rhombohedral AsSb3STe5 (space group No. 160)
functional: HSE
calculated lowest direct bandgap: 0.628 eV
hole effective mass mh* harmonically averaged over directions: 0.157 m0

monoclinic Cd2SrWO6 (space group No. 12)
functional: HSE
calculated lowest direct bandgap: 3.491 eV
Hill shear modulus: 36.05 GPa
VRH Young's modulus: 98.04 GPa
Poisson's ratio (Hill): 0.360
vL (polycrystal): 4.816 km s⁻¹
transverse elastic wave velocity in the polycrystal: 2.253 km s⁻¹

rhombohedral CaB2HfO6 (space group No. 167)
functional: TASK
calculated lowest direct bandgap: 6.614 eV

monoclinic K2CdSnS4 (space group No. 5), -0.8% [010] uniaxial strain
functional: TASK
calculated lowest direct bandgap: 3.289 eV

monoclinic Na2CaSnSTe3 (space group No. 8), +3% biaxial strain parallel to (100)
functional: GGA-PBEsol
calculated lowest direct bandgap: 0.986 eV

trigonal ZrSSe (space group No. 156)
functional: MS2
calculated lowest direct bandgap: 1.554 eV

rhombohedral Sb2Se2Te (space group No. 160), +2.4% strain along [1-100], no Poisson relaxation
functional: LC-ωPBE
calculated lowest direct bandgap: 4.485 eV

InGaO3 II
functional: GLLB-SC
calculated lowest direct bandgap: 3.760 eV
lab value: InGaO3 (β-Ga2O3 type, C2/m): band gap 3.3 eV (approximate)

tetragonal SrNbNO2 (space group No. 99), lattice fixed to that of BaNbNO2
functional: TASK
calculated lowest direct bandgap: 2.736 eV
lab value: unstrained SrNbNO2 (alloy, I4/mcm): band gap 1.9 eV (optical absorption edge)

Al2B3N5 (space group I-4m2), at 4 GPa
functional: DD-PBE0
calculated lowest direct bandgap: 5.165 eV

monoclinic PbZn2CdSe2Te2 (space group No. 8)
functional: HSE
calculated lowest direct bandgap: 2.080 eV

YP5 (space group P21/m), +1.6% uniaxial strain along [010], other dimensions held
functional: HSE
calculated lowest direct bandgap: 1.347 eV
energy difference ΔE with respect to the unstrained lattice: 2.875 meV atom⁻¹
applied uniaxial stress (σ > 0 for tension): 2.825 GPa

orthorhombic MgSn2O5 (space group No. 63)
functional: B3LYP
calculated lowest direct bandgap: 4.058 eV

Pb2HgSn3Se6 (space group C2/m)
functional: HSE
calculated lowest direct bandgap: 0.692 eV

Ba2PbSnSe3S (space group Pm)
functional: HSE
calculated lowest direct bandgap: 1.816 eV

orthorhombic Rb2P2SO5 (space group No. 44), lattice fixed to that of Cs2P2SO5
functional: r²SCAN
calculated lowest direct bandgap: 4.544 eV